First-principles data

formula  symmetry  system  method  calculated E_g^dir [eV]  measured
scandium indium nitride (ScInN2)  Cm, No. 8  -  RPBE  1.301  -
tetragonal lead(II) titanate  P4mm, No. 99  uniaxial strain ∥ [001]: -2.25%, transverse dimensions constant  PBE0  4.624  -
strontium indium niobium oxide (Sr2InNbO6)  Fm-3m, No. 225  constrained to the Sr2InVO6 lattice  PBE0  6.383  -
wurtzite cadmium(II) selenide  -  uniaxial strain ∥ [0001]: +3%  HSE06@PBE  1.326  unstrained CdSe (α, P63mc): band gap = 1.74 eV (298 K)
Sn3GeSi2N8  Imm2, No. 44  -  DFT-PBEsol  0.860  -
wurtzite beryllium monosulfide  P6_3mc, No. 186  pressure: 5 GPa  GW (G0W0 from LDA)  6.764  -
hafnium tungsten oxide (HfWO5)  I4mm, No. 107  -  DFT (LDA)  1.442  -
wurtzite AlN  P63mc  +2.25% shear strain between [1-100] and [0001]  GW (G0W0 from PBE)  5.623  unstrained AlN (2H, P63mc): band gap = 6.2 eV (direct)
FeAsCl  Pmn2_1, No. 31  -  DFT-PBEsol  0.415  -
cubic KSF  -  -  HSE06@PBE  9.935  optical gap = 9.6 eV (powder, 7.3 K, exciton peak in synchrotron VUV luminescence excitation spectrum)
diruthenium trisilicide  Pbcn, No. 60  under +5.4% shear between [001] and [100]  PBE0@PBE  1.697  unstrained Ru2Si3 (orthorhombic, Pbcn): band gap = 0.7 eV (resistivity vs temperature)
MgCd4S5  I-4m2  -  DFT-PBE  1.653  -
indium gallium nitride (InGaN2)  P3m1, No. 156  +2% (0001) biaxial strain, out-of-plane dimension fixed  HSE06@PBE  1.195  In0.5Ga0.5N (alloy, wurtzite, P63mc): band gap = 1.75 eV (film, 295 K, optical absorption)
β-gallium mononitride  -  uniaxial strain ∥ [111]: +1.5%, transverse dimensions constant  DFT-PBEsol  1.594  unstrained GaN (zincblende, F-43m): band gap = 3.3 eV (0 K)
scandium trichloride  R-3, No. 148  -  DFT (LDA)  3.570  -
rhombohedral AlBiO3  R3c, No. 161  (0001) biaxial strain, ε = -3%  RPBE  3.007  -